DFT results

ZrSeTe, two-dimensional crystal; GGA-PBEsol; mean distance to the nearest neighbour 2.739 Å; height between the outermost atoms 3.381 Å; lattice constant a 3.813 Å; mean distance from the Zr site to its 6 nearest neighbours 2.780 Å
SiSe2 (space group I-42d), on the lattice of GeSe2; GGA-PBE; mean distance to the nearest neighbour 2.328 Å; mean distance from the Si site to its 4 nearest neighbours 2.328 Å
Cu2PbO2 (space group C2/c); GGA-PBE; mean distance to the nearest neighbour 1.951 Å; lattice constant a 8.220 Å; lattice constant b 8.415 Å; β of the conventional cell 132.4 °; mean distance from the Cu site to its 2 nearest neighbours 1.862 Å; vs experiment: a = 8.223, b = 8.289, c = 6.015 Å (diffraction, on the paper's own axes)
orthorhombic Ag3Sn, +1.6% [001] uniaxial strain, lateral dimensions fixed; GGA-PBE; mean distance to the nearest neighbour 2.999 Å; shortest distance from Sn to its first shell of neighbours 3.017 Å; longest distance from Sn to its first shell of neighbours 3.076 Å
CdI2-type hafnium(IV) selenide, sheared by +3% between the [11-20] and [0001] axes; PBE+D3(BJ); mean distance to the nearest neighbour 2.664 Å; shortest distance from Se to its first shell of neighbours 2.664 Å; longest distance from Se to its first shell of neighbours 2.668 Å
TiW2Ta2 (space group Cm), -3.6% [001] uniaxial strain, lateral dimensions fixed; GGA-PBE; mean distance to the nearest neighbour 2.712 Å; shortest distance from W to its first shell of neighbours 2.712 Å; longest distance from W to its first shell of neighbours 3.285 Å
Au2BiSbS4 (space group Cc), +1.5% [001] uniaxial strain, lateral dimensions fixed; GGA-PBE; mean distance to the nearest neighbour 2.396 Å; shortest distance from Bi to its first shell of neighbours 2.540 Å; longest distance from Bi to its first shell of neighbours 2.920 Å
2H-WSSe (space group P63mc), +5.4% shear strain between [0001] and [11-20]; PBE+D3(BJ); mean distance to the nearest neighbour 2.448 Å; shortest distance from Se to its first shell of neighbours 2.527 Å; longest distance from Se to its first shell of neighbours 2.533 Å
W2TiVO8 (space group Immm), +2.4% biaxial strain in the (001) plane, other dimensions held; GGA-PBE (remark: not the ground state); mean distance to the nearest neighbour 1.990 Å; shortest distance from V to its first shell of neighbours 1.939 Å; longest distance from V to its first shell of neighbours 2.090 Å
HfZrSi2O8 (space group I-4m2), sheared by +4.5% between the [110] and [001] axes; GGA-PBE; mean distance to the nearest neighbour 1.726 Å; shortest distance from O to its first shell of neighbours 1.640 Å; longest distance from O to its first shell of neighbours 1.654 Å
Mg2Cd3S4Se (space group R3m), constrained to the Mg2Zn3S4Se lattice; GGA-PBE; mean distance to the nearest neighbour 2.394 Å; mean distance from the Cd site to its 4 nearest neighbours 2.453 Å
CSi3 (space group R3m), biaxially strained by +2.4% in the (0001) plane, cell otherwise fixed; GGA-PBE; mean distance to the nearest neighbour 2.058 Å; shortest distance from Si to its first shell of neighbours 1.937 Å; longest distance from Si to its first shell of neighbours 2.377 Å